{"formula": "SbAlSe3", "sg": "R3m", "xc": "HSE06+D3", "remark": "without LO-TO splitting", "highest-frequency Γ mode without LO–TO splitting [1/cm]": 337}
{"formula": "Cu3Au-type Pt3In", "xc": "HSE", "remark": "without LO-TO splitting", "highest-frequency Γ mode without LO–TO splitting [1/cm]": 186}
{"formula": "InB4NAs4", "sg": "R3m", "case": "+1.2% equibiaxial strain in (10-10)", "xc": "GGA-PBEsol", "remark": "without LO-TO splitting", "highest-frequency Γ mode without LO–TO splitting [1/cm]": 911}
{"formula": "ordered YIn1.5Ga1.5P4", "sg": "P3m1", "xc": "GGA-PBEsol", "remark": "without LO-TO splitting", "highest-frequency Γ mode without LO–TO splitting [1/cm]": 381}
{"formula": "Ga7PSb6", "sg": "I-4m2", "xc": "GGA-PBEsol", "remark": "without LO-TO splitting", "highest-frequency Γ mode without LO–TO splitting [1/cm]": 304}
{"formula": "AuIn3", "sg": "Pmm2", "xc": "GGA-PBEsol", "remark": "without LO-TO splitting", "highest-frequency Γ mode without LO–TO splitting [1/cm]": 131}
{"formula": "Ti3In5", "sg": "Pmmm", "xc": "HSE", "remark": "without LO-TO splitting", "highest-frequency Γ mode without LO–TO splitting [1/cm]": 276}
{"formula": "ordered In0.5Ga0.5S", "sg": "P3m1", "xc": "PET-OMat-S+D3(BJ) (machine-learned potential)", "remark": "without LO-TO splitting", "highest-frequency Γ mode without LO–TO splitting [1/cm]": 321}
{"formula": "BSi2P", "sg": "I-42d", "case": "under 4 GPa", "xc": "HSE", "remark": "without LO-TO splitting", "highest-frequency Γ mode without LO–TO splitting [1/cm]": 808}
{"formula": "ordered SnS0.2Se0.4Te0.4", "sg": "R3m", "case": "fixed Pb5SSe2Te2 cell", "xc": "MACE-MPA-0 (machine-learned potential)", "remark": "without LO-TO splitting", "highest-frequency Γ mode without LO–TO splitting [1/cm]": 188}
{"formula": "ordered Ag2AuTa0.5Nb0.5S4", "sg": "P-4m2", "case": "-2% equibiaxial strain in (001)", "xc": "SevenNet-0+D3(BJ) (machine-learned potential)", "remark": "without LO-TO splitting", "highest-frequency Γ mode without LO–TO splitting [1/cm]": 360}
{"formula": "ordered In0.75Ga0.25Te", "sg": "R3m", "xc": "HSE06+D3(BJ)", "remark": "without LO-TO splitting", "highest-frequency Γ mode without LO–TO splitting [1/cm]": 254}
{"formula": "ordered Mg0.75Hg0.25S0.5Se0.5", "sg": "R3m", "xc": "r²SCAN+D3(BJ)", "remark": "without LO-TO splitting", "highest-frequency Γ mode without LO–TO splitting [1/cm]": 380}
{"formula": "Rh3CuAl2", "sg": "P4/mmm", "xc": "GGA-PBEsol", "remark": "without LO-TO splitting", "highest-frequency Γ mode without LO–TO splitting [1/cm]": 371}
{"formula": "MgZn2SSe2", "sg": "I-4m2", "xc": "GGA-PBEsol", "remark": "without LO-TO splitting", "highest-frequency Γ mode without LO–TO splitting [1/cm]": 339}
{"formula": "ordered In0.75Ga0.25Sb", "sg": "P-4m2", "xc": "PET-OMAD-S (machine-learned potential)", "remark": "without LO-TO splitting", "highest-frequency Γ mode without LO–TO splitting [1/cm]": 198}
{"formula": "Na3InI2Cl4", "sg": "P-1", "case": "+2% equibiaxial strain in (001)", "xc": "GGA-PBEsol", "remark": "without LO-TO splitting", "highest-frequency Γ mode without LO–TO splitting [1/cm]": 218}
{"formula": "Zn2Ga3AlO8", "sg": "R-3m", "xc": "SevenNet-l3i5 (machine-learned potential)", "remark": "without LO-TO splitting", "highest-frequency Γ mode without LO–TO splitting [1/cm]": 668}
{"formula": "ordered CaAuP0.5As0.5", "sg": "P3m1", "case": "under 4 GPa", "xc": "HSE", "remark": "without LO-TO splitting", "highest-frequency Γ mode without LO–TO splitting [1/cm]": 249}
{"formula": "Co4AlIn2Ge", "sg": "Pmmm", "case": "+1.5% biaxial strain in the (001) plane", "xc": "GGA-PBEsol", "remark": "without LO-TO splitting", "highest-frequency Γ mode without LO–TO splitting [1/cm]": 281}
{"formula": "ZnO", "sg": "P3m1", "xc": "PET-MAD-S 1.6 (machine-learned potential)", "remark": "without LO-TO splitting", "highest-frequency Γ mode without LO–TO splitting [1/cm]": 556, "measured": "ZnO (P63mc): highest zone-centre phonon = 551.7 cm⁻¹ (single crystal, 10 K, inelastic neutron scattering)"}
{"formula": "B2NP", "sg": "Pmc2_1", "xc": "GAM", "remark": "without LO-TO splitting", "highest-frequency Γ mode without LO–TO splitting [1/cm]": 960}
{"formula": "CaGa2SiN4", "sg": "I-42m", "xc": "PET-MAD-S 1.6 (machine-learned potential)", "remark": "without LO-TO splitting", "highest-frequency Γ mode without LO–TO splitting [1/cm]": 818}
{"formula": "Pb2CaMoO6", "sg": "C2/m", "xc": "r²SCAN", "remark": "without LO-TO splitting", "highest-frequency Γ mode without LO–TO splitting [1/cm]": 770}
{"formula": "Ti3VAl2C2", "sg": "P3m1", "xc": "HSE", "remark": "without LO-TO splitting", "highest-frequency Γ mode without LO–TO splitting [1/cm]": 687}
{"formula": "ZnSiPSb", "sg": "Cc", "case": "(001) in-plane biaxial strain of +1.5%, no out-of-plane cell relaxation", "xc": "r²SCAN", "remark": "without LO-TO splitting", "highest-frequency Γ mode without LO–TO splitting [1/cm]": 439}
{"formula": "CdPtSn2O6", "sg": "Cmmm", "case": "+0.75% uniaxial strain along [001]", "xc": "MACE-MPA-0 (machine-learned potential)", "remark": "without LO-TO splitting", "highest-frequency Γ mode without LO–TO splitting [1/cm]": 627}
{"formula": "SbNbO4", "sg": "Cmc2_1", "xc": "r²SCAN", "remark": "without LO-TO splitting", "highest-frequency Γ mode without LO–TO splitting [1/cm]": 887}
{"formula": "BaPbW2O8", "sg": "I-4m2", "xc": "PET-OMAD-S (machine-learned potential)", "remark": "without LO-TO splitting", "highest-frequency Γ mode without LO–TO splitting [1/cm]": 941}
{"formula": "epsilon-MoO3", "xc": "rVV10", "remark": "without LO-TO splitting", "highest-frequency Γ mode without LO–TO splitting [1/cm]": 994, "measured": "MoO3 (orthorhombic alpha, Pnma): highest zone-centre phonon = 994 cm⁻¹ (powder, micro-Raman)"}
{"formula": "ordered Ba0.75Sr0.25O", "sg": "Cmmm", "xc": "r²SCAN", "remark": "without LO-TO splitting", "highest-frequency Γ mode without LO–TO splitting [1/cm]": 416}
{"formula": "Be2Cd2Se3S", "sg": "Cm", "xc": "GGA-PBEsol", "remark": "without LO-TO splitting", "highest-frequency Γ mode without LO–TO splitting [1/cm]": 509}